Simulation summary

monoclinic ordered Sc₀.₅In₁.₅BN₃ (Cm) by PBEsol → mean distance between the boron site and the 4 closest atoms 1.720 Å
hexagonal titanium tantalum aluminum carbide TiTa₈AlC₆ (P6̄m2) by PW91 (remark: doubtful: it includes the strain energy of another functional's geometry) → formation enthalpy -0.62 eV per atom
triclinic ordered Hf₀.₂₅Zr₀.₇₅O₂ (P1), -1.5% uniaxial strain along [001] by HSE06@PBE → theoretical bandgap energy 5.60 eV
monoclinic PtPdGeSi (P2₁/m), +1% biaxial strain in the (001) plane by PBE → d_max from Ge to its first coordination shell 3.006 Å, (001) out-of-plane strain -1.117 %
trigonal niobium carbide Nb₂C (P3̄m1), -1% biaxial strain in the (0001) plane by PBEsol → mean atomic volume 13.6 Å³ per atom
monoclinic InAl₃AsBi₃ (Cm), -1.2% biaxial strain in the (001) plane by PBEsol → mean atomic volume 30.3 Å³ per atom
tetragonal Mn-Au-Ga compound Mn₂AuGa (P4/mmm) by PBE → average DOS within approximately ±0.4 eV of the Fermi level 0.595 states/eV per atom, maximum spin magnetic moment on a single atom 3.513 Bohr magnetons
MgGa2O4 (R3m) by PBE → calculated density 5.056 g cm⁻³, nearest-neighbor distance averaged over all atoms 1.957 Å, lattice constant a 5.967 Å, unit-cell parameter c 14.56 Å, shortest interatomic distance involving Ga 1.913 Å [expt.: MgGa2O4 (spinel, Fd-3m): density = 5.298 g/cm³ (X-ray density)]
orthorhombic GaAlNP (Pmm2) by r2SCAN → arithmetic mean of the Voigt and Reuss shear moduli 74.81 GPa, Young's modulus E in the Hill approximation 187.7 GPa, ν (Hill average) 0.255, empirically estimated Vickers hardness 11.30 GPa, v_L (polycrystal) 7.644 km s⁻¹, polycrystalline shear wave velocity 4.385 km s⁻¹
WPI, ultrathin sheet, +3% biaxial strain in its plane by PBE (remark: doubtful) → workfunction 3.34 eV
rhombohedral zinc indium aluminum oxide Zn₃InAlO₆ (R3m), -1% biaxial strain in the (0001) plane by PET-OMat-S (machine-learned potential) → mean atomic volume 11.8 Å³ per atom
ZnSiS3 (R3c), -1% uniaxial strain along [0001] by PBE → strain energy 0.759 meV per atom, uniaxial stress σ (positive in tension) -1.223 GPa
monoclinic ordered In₀.₂₅Al₀.₇₅N (Pm), on the lattice of InGa3N4 by PBE → lowest zone-center optical phonon frequency (negative if imaginary) 135.1 1/cm, average high-frequency dielectric constant 5.569, zero-frequency electronic refractive index (directional average) 2.360
SiO2 (P6422), +4.5% biaxial strain in the (0001) plane by PBE (remark: without LO-TO splitting) → top zone-centre optical mode 1110 1/cm [expt.: unstrained SiO2 (rutile (stishovite), P42/mnm): highest zone-centre phonon = 967 cm⁻¹ (Raman scattering)]
tetragonal ZrSi₄GeN₈ (I4̄), -0.8% biaxial strain in the (001) plane by r2SCAN (remark: doubtful) → directionally averaged hole effective mass (harmonic mean) 1.991 m₀
cubic SrMoO3 (Pm-3m) by PW91 → mean atomic volume 12.8 Å³ per atom
rock-salt NaBr (Fm3̄m) by rev-vdW-DF2 → mean atomic volume 26.5 Å³ per atom [expt.: volume = 26.64 Å³/atom (diffraction)]
orthorhombic niobium oxide Nb₂O₅ (Pbam) by PBEsol → Θ_D (elastic) 292.4 K
rhombohedral Ti-Ta-Co-Cu compound TiTaCo₈Cu₂ (R3m), -2% uniaxial strain along [0001] by PBEsol (remark: doubtful) → magnetization M 0.50 μB/atom
4H-SiC (P63mc) by r2SCAN → m_e* 0.35 m₀ [expt.: electron mass = 0.36 m_e (4H, 300 K)]
orthorhombic Sr-Ni-Cd compound SrNiCd (Pnma) by PBE → mean atomic volume 23.5 Å³ per atom
tetragonal cadmium tin oxide CdSn₃O₄ (P4mm), on the lattice of ZnSn3O4 by LAK → theoretical lowest direct band-gap energy E_dir 1.296 eV
hexagonal zirconium tungsten carbide ZrW₃C₂ (P6₃/mmc) by PBEsol → mean atomic volume 13.3 Å³ per atom
trigonal ordered Hf₀.₂Ti₀.₈Se₂ (P3̄m1), +0.8% biaxial strain in the (0001) plane by PBE+D3(BJ) (remark: doubtful: the average over energy may be far from the value at the Fermi level itself, and can even change the other way) → average DOS within approximately ±0.4 eV of the Fermi level 0.293 states/eV per atom